DFT results

formula, space group, case, functional, remark, magnetization M [Bohr magnetons per atom], observed
tetragonal Cu2SrB2O6, "I4/mcm, #140", "biaxial ε_∥ = +3%, (100) plane", RPBE+U, not the ground state; doubtful, 0.18, -
monoclinic Fe3Ru3Lu2Si4, "P2/m, #10", -, r²SCAN+rVV10, -, 0.47, -
tetragonal SnGaCo3Mn3, "P4mm, #99", -, GGA-PBEsol, -, 1.31, -
tetragonal NdLaK2O4, "I-4m2, #119", -, GGA-PBEsol, -, 0.38, -
trigonal FeGe2SeTe2, "P3m1, #156", -, r²SCAN, not the ground state, 0.66, -
tetragonal Cu3Pt2Co3, "P4mm, #99", "biaxial ε_∥ = -2%, (001) plane", LDA, -, 0.67, -
MnFePtCo, Pmmm, -0.5% biaxial strain in the (100) plane, GGA-PBEsol, -, 0.00, -
LiCrS2, P-3m1, -, LDA, not the ground state, 0.75, -
EuCd2P2, P-3m1, at 6 GPa, LDA, -, 1.40, "EuCd2P2 (trigonal CaAl2Si2-type, P-3m1) at ambient pressure: saturation moment per atom 1.38 μB (1.8 K, magnetometry)"
tetragonal PdPt3Fe12, "I4/mmm, #139", +1% strain applied along the [001] axis, GGA-PBEsol, -, 2.02, -
cubic TiNi4SiO8, "F-43m, #216", -, mBJ, -, 0.57, -
monoclinic CrSO4F, "C2/c, #15", -, r²SCAN, -, 0.00, -